{"formula": "CsRbReO4", "sg": "I-4, No. 82", "xc": "CHGNet 0.3.0+D3(BJ) (machine-learned potential)", "average volume per atom [Å^3/atom]": 30.8}
{"formula": "Mo4GaGeC2", "sg": "P-6m2, No. 187", "xc": "MACE-MPA-0 (machine-learned potential)", "stiffness matrix element C44 [GPa]": 78.58, "isotropic Poisson ratio (VRH)": 0.329, "isotropic aggregate V_P [km s⁻¹]": 5.709, "S-wave velocity of the polycrystalline material [km s⁻¹]": 2.881, "Debye temperature from elastic constants [K]": 407.9}
{"formula": "CsTaBr3", "sg": "P6_3/mmc, No. 194", "xc": "DFT-r2SCAN", "remark": "doubtful: the k-mesh, or the interpolation on it, may be too coarse", "density of electronic states g(E) within roughly 0.2 eV on either side of the Fermi level [states/eV per atom]": 0.295}
{"formula": "ScOs2Ge2", "sg": "I4/mmm, No. 139", "xc": "DFT-PBEsol", "density of electronic states g(E) within roughly 0.2 eV on either side of the Fermi level [states/eV per atom]": 0.676, "Hill-averaged shear modulus G_H [GPa]": 48.55, "E_Hill [GPa]": 133.2, "stiffness matrix element C11 [GPa]": 226.3, "stiffness matrix element C12 [GPa]": 119.6, "stiffness matrix element C13 [GPa]": 156.3}
{"formula": "MgSn3O4", "sg": "P4mm, No. 99", "case": "0.5 GPa", "xc": "r2SCAN+D3(BJ)", "a-axis lattice constant [Å]": 3.818, "c [Å]": 9.308, "density [g/cm3]": 5.440, "average distance from each atom to its closest neighbor [Å]": 2.120, "d_min(Sn–first shell) [Å]": 2.192, "maximum first-shell Sn–neighbour separation r_max [Å]": 2.253}
{"formula": "Ta6W5Nb", "sg": "Immm, No. 71", "case": "ε_biax = -1.5% in the (001) plane", "xc": "DFT (LDA)", "density of electronic states g(E) within roughly 0.4 eV on either side of the Fermi level [states/eV per atom]": 0.832}
{"formula": "ScZn3AlO6", "sg": "R3m, No. 160", "xc": "SevenNet-0 (machine-learned potential)", "average volume per atom [Å^3/atom]": 11.6}
{"formula": "SnRhF6", "sg": "R-3", "xc": "DFT-r2SCAN", "a-axis lattice constant [Å]": 5.246, "c [Å]": 14.40, "density [g/cm3]": 4.872, "average distance from each atom to its closest neighbor [Å]": 2.024}
{"formula": "PdAl2", "sg": "Fm-3m, No. 225", "xc": "PET-OMat-S (machine-learned potential)", "ΔH_f [eV atom⁻¹]": -0.61}
{"formula": "RhAg7", "sg": "Fm-3m, No. 225", "xc": "MACE-MPA-0 (machine-learned potential)", "average volume per atom [Å^3/atom]": 17.4}
{"formula": "Sc2In3YN6", "sg": "P3m1, No. 156", "xc": "N12", "static dielectric constant": 50.1}
{"formula": "CaSc2FeS6", "sg": "R-3, No. 148", "xc": "WC", "remark": "doubtful: it includes the strain energy of another functional's geometry", "ΔH_f [eV atom⁻¹]": -1.38}
{"formula": "TaRu", "sg": "P4/mmm", "case": "-1% biaxial strain in the (100) plane", "xc": "TPSS", "density of electronic states g(E) within roughly 0.2 eV on either side of the Fermi level [states/eV per atom]": 0.996, "average band velocity magnitude at E_F [10⁵ m/s]": 4.820, "E_strained − E_unstrained [meV per atom]": 3.869, "⟨σ_∥⟩ (tension positive) [GPa]": -3.687}
{"formula": "Li2CAs2", "sg": "I4/mmm, No. 139", "xc": "DFT-PBEsol", "remark": "without LO-TO splitting", "highest Γ-point phonon frequency [cm-1]": 1047}
{"formula": "CsMg3ZnPAs2", "sg": "Pmm2, No. 25", "case": "ε_biax = -1.5% in the (010) plane", "xc": "SCAN0", "calculated minimum direct band gap [eV]": 2.480, "median of the energy distribution of optical transitions [eV]": 5.733}
{"formula": "Hf4Si2CN", "sg": "P-3m1, No. 164", "xc": "DFT-HSE06", "average volume per atom [Å^3/atom]": 15.1}
{"formula": "Nb3PtS8", "sg": "P-3m1, No. 164", "xc": "DFT (LDA)", "remark": "doubtful: it includes the strain energy of another functional's geometry", "ΔH_f [eV atom⁻¹]": -1.02}
{"formula": "CoNi3Si8", "sg": "Cmmm, No. 65", "case": "ε_biax = +2.25% in the (010) plane", "xc": "SevenNet-l3i5 (machine-learned potential)", "E_strained − E_unstrained [meV per atom]": 4.158, "⟨σ_∥⟩ (tension positive) [GPa]": 2.338}
{"formula": "MgZrRhIn", "sg": "F-43m, No. 216", "xc": "r2SCAN+rVV10", "directionally averaged hole effective mass (harmonic mean) [m0]": 0.745}
{"formula": "Fe2RhCo2NiGa2", "sg": "P-4m2, No. 115", "xc": "DFT-HSE06", "net magnetic moment μ [μB per atom]": 1.38}
{"formula": "Ti4TaC5", "sg": "I4/m, No. 87", "xc": "DFT (LDA)", "density of electronic states g(E) within roughly 0.2 eV on either side of the Fermi level [states/eV per atom]": 0.233}
{"formula": "SnWS2Se2", "sg": "C2/m, No. 12", "xc": "HLE17", "density of electronic states g(E) within roughly 0.2 eV on either side of the Fermi level [states/eV per atom]": 0.403}
{"formula": "Sc2In2Al3N7", "sg": "Cm", "case": "-0.8% uniaxial strain along [010]", "xc": "DFT-PBEsol", "average volume per atom [Å^3/atom]": 10.4}
{"formula": "RuCo2Ir2ZnGa2", "sg": "P4mm, No. 99", "xc": "DFT-PBEsol", "density of electronic states g(E) within roughly 0.2 eV on either side of the Fermi level [states/eV per atom]": 0.570, "spin polarization near E_F [%]": 11.16, "maximum local spin moment [μ_B]": 1.390}
{"formula": "In4B2N4AsP", "sg": "Cm, No. 8", "xc": "PET-OMat-S (machine-learned potential)", "Hill-averaged shear modulus G_H [GPa]": 52.65, "E_Hill [GPa]": 136.8, "isotropic Poisson ratio (VRH)": 0.299, "isotropic aggregate V_P [km s⁻¹]": 5.546, "S-wave velocity of the polycrystalline material [km s⁻¹]": 2.968, "Debye temperature from elastic constants [K]": 401.2}
{"formula": "C5H9Cl4Hg2NO2", "sg": "P1", "xc": "SevenNet-0+D3(BJ) (machine-learned potential)", "average volume per atom [Å^3/atom]": 13.7, "lab value": "volume = 13.73 Å³/atom (293 K, diffraction)"}
{"formula": "Bi4Sb2Te9", "sg": "Cm, No. 8", "xc": "PET-OMat-S+D3(BJ) (machine-learned potential)", "B_0 [GPa]": 36}
{"formula": "WV3P4", "sg": "Pm", "xc": "DFT-r2SCAN", "ΔH_f [eV atom⁻¹]": -0.78}
{"formula": "NbCo4Ge3", "sg": "I4/mmm, No. 139", "xc": "DFT-PBEsol", "stiffness matrix element C13 [GPa]": 179.4, "stiffness matrix element C33 [GPa]": 273.4, "stiffness matrix element C44 [GPa]": 37.62, "maximum local spin moment [μ_B]": 0.586, "isotropic Poisson ratio (VRH)": 0.392, "isotropic aggregate V_P [km s⁻¹]": 5.379}
{"formula": "WSnS4", "sg": "Cm, No. 8", "xc": "HSE06+D3(BJ)", "density of electronic states g(E) within roughly 0.2 eV on either side of the Fermi level [states/eV per atom]": 0.169}
{"formula": "Ag2CuAl4", "sg": "R3m, No. 160", "case": "ε_biax = -3% in the (0001) plane", "xc": "DFT-PBEsol", "calculated E_g [eV]": 0.00}
{"formula": "tetragonal Sr3Ru2O7", "case": "ε_biax = +2% in the (110) plane", "xc": "MACE-MPA-0 (machine-learned potential)", "average volume per atom [Å^3/atom]": 13.8, "lab value": "unstrained Sr3Ru2O7 (I4/mmm): volume = 12.96 Å³/atom (diffraction)"}